K2MgTiTe4 (I-42m) | WC | volume: 32.2 Å³/atom
Mg4Hg2S3Se3 (P3m1, No. 156) | PBEsol | elastic Debye temperature: 211.6 K
BaNiCu (P-6m2) | SG4 | bulk modulus: 53 GPa
Zr4Cu3In (P4/mmm) | r²SCAN | density of states within about 0.2 eV of the Fermi level: 1.037 states/eV per atom
Zn2Ge (Fm-3m, No. 225) | r²SCAN+D3(BJ) | volume: 17.4 Å³/atom
ZnGeAsSb (Cc, No. 9) | r²SCAN | volume: 25.4 Å³/atom
NiV4 (C2/m, No. 12), ε_biax = +1.5% in the (001) plane | HSE06 | volume: 12.6 Å³/atom
AlBaBO3F2 (P6_3/m, No. 176) | r²SCAN | volume: 12.1 Å³/atom; vs expt.: volume = 12.12 Å³/atom (diffraction)